DFT results

When VPd6In [P4/mmm] is calculated with HSE06 hybrid DFT (remark: doubtful), the volume is 15 Å³/atom.
When Na$_3$CrCl$_6$ [P-31c] is calculated with DFT (PBEsol), the volume is 24 Å³/atom.
We ran r2SCAN meta-GGA on kagome FeGe (uniaxial strain ε = +2.4% along [11-20]) (remark: doubtful) and found that its volume is 15 Å³/atom. As measured, unstrained FeGe (P213) has a volume of 12.89 Å³/atom (diffraction).
When SrMoWS$_6$ [C2/c] is calculated with DFT (PBEsol), the volume is 23 Å³/atom.